Task: estimate the DFT (PBEsol) result for TaWTiC3 (Imm2, #44).
Answer: N(E) within ~0.4 eV of EF 0.354 states/eV per atom

Task: estimate the DFT (r2SCAN) result for a sheet of Hf2TiSe3Te3 (Cm) (1 layer).
Answer: N(E) within ~0.2 eV of EF 0.203 states/eV per atom

Q: What does DFT (PBE) give for PbTlBr3 (Pnma, #62)?
A: The atomic volume is 36.2 A^3/atom.

Task: estimate the DFT (r2SCAN) result for neutral interstitial O in cubic ruthenium ditelluride (periodic cell with 24 atoms).
Answer: maximum atomic displacement in the host lattice 0.580 angstrom

Task: estimate the DFT (LDA) result for ordered HfS1.5Se0.5 (Cm, #8) (remark: doubtful).
Answer: conduction-band effective mass 0.50 m_0

Q: What does LAK give for Fe5Co4Pt (P4/mmm) (remark: doubtful: it includes the strain energy of another functional's geometry)?
A: The enthalpy of formation is -0.21 eV per atom.

Task: estimate the hybrid DFT (HSE06) result for ordered Hf0.5Zr0.25Ti0.25O2 (P1, #1).
Answer: theoretical band gap 4.53 eV

Q: What does DFT (PBEsol) give for the (11-20) surface of Ce2PAs (R-3m) (4.1 Å film)?
A: The N(E) within ~0.2 eV of EF is 3.466 states/eV per atom, the degree of spin polarisation around EF is 92.84 % and the largest atomic spin magnetic moment is 0.850 μB.

Q: What does WC give for Zn at the Cu position (site 1 of 2) in Cu3AsSe4 (I-42m, #121) (sublattice concentration 1/12) (remark: doubtful: it includes the strain energy of another functional's geometry)?
A: The energy of substitution is -0.80 eV.

Q: What does DFT (PBE) give for NbC (niobium carbide) (Immm, #71)?
A: The N(E) within ~0.4 eV of EF is 0.379 states/eV per atom.

Task: estimate the MACE-MPA-0 (machine-learned potential) result for ordered RuGe0.5Si0.5 (P21, #4).
Answer: frequency of the lowest Γ-point optical mode (negative values denote imaginary frequencies) 122.1 1/cm

Q: What does hybrid DFT (HSE06) give for Al2BiScO6 (P42/mcm, #132)?
A: The theoretical band gap is 3.63 eV.

Experiment gives bulk SiC (4H, P63mc) a band gap of 3.23 eV (indirect).
Task: estimate the DFT (PBEsol) result for the (10-10) facet of 4H-silicon carbide (P63mc, #186) (film thickness: 5.3 Å, termination: H).
Answer: theoretical band gap 3.04 eV

Q: What does PBE+D3(BJ) give for HfZr2VSe8 (C2/m)?
A: The unit-cell parameter a is 11.95 angstrom, the unit cell dimension b is 7.279 angstrom, the c-axis lattice parameter is 6.284 angstrom, the calculated density is 6.342 g cm⁻³, the average nearest-neighbor distance ⟨dNN⟩ is 2.594 angstrom and the conventional-cell β is 90.04 °.

Q: What does PBE+D3(BJ) give for neutral interstitial Cu in Janus PtSSe (periodic cell with 27 atoms)?
A: The maximum atomic displacement in the host lattice is 0.217 angstrom.

Task: estimate the DFT (PBEsol) result for the (10-10) facet of wurtzite Si0.5Ge0.5 (film thickness: 16.9 Å, termination: H).
Answer: theoretical smallest valence-to-conduction band gap at the same k-point 0.533 eV

In experiments on NaF (Fm-3m), the volume is 12.49 Å³/atom (341 K, diffraction).
Q: What does DFT (r2SCAN) give for rock-salt NaF (Fm-3m)?
A: The atomic volume is 12.1 A^3/atom.

Q: What does DFT (PBEsol) give for Be3Y2As4 (P-6m2)?
A: The elastic constant C44 is 23.18 GPa and the highest zone-center phonon frequency of the computed cell is 673.0 1/cm.

Q: What does DFT (r2SCAN) give for CrWNb2N2 (P4mm, #99)?
A: The atomic volume is 11.8 A^3/atom.

Task: estimate the DFT (PBEsol) result for the (010) facet of SnGe2N4 (P21/m, #11) (4.8-Å-thick slab) (remark: doubtful: it includes the strain energy of another functional's geometry).
Answer: surface energy γ 1.91 J/m^2

Task: estimate the MACE-MPA-0 (machine-learned potential) result for NbZrPbSrO6 (P2/m, #10).
Answer: enthalpy of formation -2.72 eV per atom

Q: What does PET-OMat-S (machine-learned potential) give for K6NbSbSe8 (R3)?
A: The K0 is 14 GPa.

Q: What does DFT (PBE) give for ordered AlP0.5As0.5 (R3m, #160)?
A: The unit-cell parameter a is 3.971 angstrom, the c-axis lattice parameter is 38.92 angstrom, the calculated density is 2.996 g cm⁻³, the average nearest-neighbor distance ⟨dNN⟩ is 2.415 angstrom and the separation of the closest pair of atoms is 2.386 angstrom.

Q: What does PW91 give for a film with its surfaces parallel to the (100) planes of WTaGe2Si2 (≈8-Å-thick layer with the outermost Ge substituted by Sn, indices in the ordered crystal's lattice basis)?
A: The N(E) within ~0.2 eV of EF is 0.575 states/eV per atom.